First-principles data

compound & space group & system & functional & result & experimental value \\
\hline
Cs2 Si1 Te3 & C2/m & - & PBE & mass density 3.73 g/cm³; decomposition energy ΔE$_d$ (compound minus competing phases) 32 meV/atom; E$_{coh}$ 2.89 eV atom⁻¹ & - \\
Br3 Cs1 K2 & Cmcm & - & r2SCAN+rVV10 & E$_f$ -1.89 eV atom⁻¹ & - \\
Cu2MoSe4 & I-42m & - & HSE06 & theoretical E$_g$^dir 1.72 eV & - \\
CuNiF4 & I41md & - & r2SCAN+U & max. atomic moment 1.73 μB; saturation magnetisation μ_0M_s 0.00 T; ferromagnetic stabilization energy relative to the lowest competing magnetic order -22.2 meV per magnetic atom & - \\
Cu5 La1 S4 & P2/m & - & PBE & E$_f$ -0.65 eV atom⁻¹ & - \\
As2Te & P2/c & - & r2SCAN+D4 & theoretical offset of the lowest direct gap above the band gap E$_g$ in a free-standing single layer 0.18 eV; IP of the freestanding monolayer 5.11 eV; ΔE$_{vac}$ across an isolated layer 0.00 eV; theoretical band gap shift of the free-standing single layer relative to the bulk 1.18 eV; 2D magnetization M$_{2D}$ of a freestanding layer 0 μB per nm² & - \\
Co2NiPt & I-4 & - & r2SCAN & atomic volume 12.0 Å³ per atom & - \\
Ba2 S3 Si1 Te1 & Pnma & - & HSEsol & theoretical electronic band gap 3.11 eV & - \\
Al1 O1 P1 Sr1 & P6$_3$mc & - & r2SCAN & E$_f$ -2.11 eV atom⁻¹ & - \\
Al1 Mg1 N5 Ta2 & Cm & - & r2SCAN & magnetic moment 0.00 μB per atom & - \\
As1 N1 U1 & P4/nmm & - & r2SCAN+rVV10 & E$_f$ -1.13 eV atom⁻¹ & - \\
Bi1 I1 Te1 & C2/m & - & HSE06 with spin-orbit coupling & theoretical electronic band gap 0.80 eV & Bi1 I1 Te1 (P3m1): optical gap 0.45 eV (295 K, indirect edge, includes energy of participating phonon, absorption edge) \\
Cl2 Pb1 & Pca2$_1$ & - & r2SCAN+rVV10 & mass density 5.42 g/cm³; decomposition energy ΔE$_d$ (compound minus competing phases) 27 meV/atom; E$_{coh}$ 3.35 eV atom⁻¹ & Cl2 Pb1 (Pnma): cohesive energy 797.8 kJ/mol (298 K); Cl2 Pb1 (orthorhombic, Pnma): density 5.9 g/cm³ (298 K) \\
RbMn3CrO8 & R3m & - & HSE06 & theoretical electronic band gap 2.96 eV & - \\
Bi1 La1 O6 Ra2 & P$\bar{3}$m1 & - & r2SCANh & theoretical electronic band gap 3.03 eV & - \\
cubic perovskite CsCaCl$_3$ & - & ion: Cl, by: vacancy & the learned potential PET-MAD (on structures that it relaxed and DFT didn't) & Cl vacancy migration barrier from a machine-learned potential 0.43 eV; MLIP migration energy for three-dimensional vacancy-mediated Cl diffusion 0.43 eV & - \\
Ni2 Tl1 Y1 & Pmma & - & r2SCAN & modulus of rigidity 43 GPa; Young's modulus 111 GPa & - \\
B1 Ni2 Zn1 & Cmcm & - & r2SCAN & compression modulus 187 GPa & - \\
Cl2 Hg3 S2 & C2/m & - & HSE06 & theoretical electronic band gap 3.07 eV & Cl2 Hg3 S2 (I213): optical gap 3.2 eV \\
LiNbO3-type LiReO$_3$ & - & - & PBE & mass density 7.80 g/cm³; decomposition energy ΔE$_d$ (compound minus competing phases) 100 meV/atom; E$_{coh}$ 5.48 eV atom⁻¹; electronic DOS g(E$_F$) 0.50 per eV per atom & - \\
NaTlO2 & R-3m & - & r2SCAN & magnetic moment 0.00 μB per atom & - \\
B4 Ni9 Zn7 & Pm & - & r2SCAN & mass density 8.13 g/cm³; decomposition energy ΔE$_d$ (compound minus competing phases) 31 meV/atom; E$_{coh}$ 4.08 eV atom⁻¹; electronic DOS g(E$_F$) 0.36 per eV per atom & - \\
YbCu4In & F-43m & - & PBE & mass density 9.45 g/cm³; decomposition energy ΔE$_d$ (compound minus competing phases) -23 meV/atom; E$_{coh}$ 3.24 eV atom⁻¹; electronic DOS g(E$_F$) 0.66 per eV per atom & - \\
Sn(SeO3)2 & P21/c & - & HSE06 & theoretical electronic band gap 4.95 eV & - \\
Li1 Ni1 O4 V1 & Cmcm & - & r2SCAN+U & atomic volume 10.5 Å³ per atom & - \\
Cr3 Na1 S3 & P6$_3$/m & - & r2SCAN+rVV10 & atomic volume 18.0 Å³ per atom & - \\
Co5 F16 Na3 & P$\bar{1}$ & - & r2SCAN+U & mass density 3.78 g/cm³ & - \\
inverse spinel Mg$_2$SnO$_4$ & Imma & - & G0W0 from r2SCAN, before the exciton & theoretical G0W0 band gap without excitonic effects 5.49 eV & - \\
Al1 C1 Ti3 & Pm$\bar{3}$m & - & PBE & modulus of rigidity 102 GPa; Young's modulus 251 GPa & shear modulus 83.4 GPa (powder), Young's modulus 208.9 GPa (powder) \\
Ir1 Sb1 Te1 & P2$_1$3 & - & r2SCAN & mass density 10.94 g/cm³; E$_{coh}$ 4.46 eV atom⁻¹ & density 11.2 g/cm³ (pyrite type, 298 K, ordered, X-ray density) \\
Cs2 Pd1 Se4 & Cmcm & - & r2SCAN+rVV10 & atomic volume 31.5 Å³ per atom & - \\
Lu1 Mg2 N4 Ta1 & C2 & - & r2SCAN & mass density 8.60 g/cm³; decomposition energy ΔE$_d$ (compound minus competing phases) 55 meV/atom; E$_{coh}$ 5.81 eV atom⁻¹ & - \\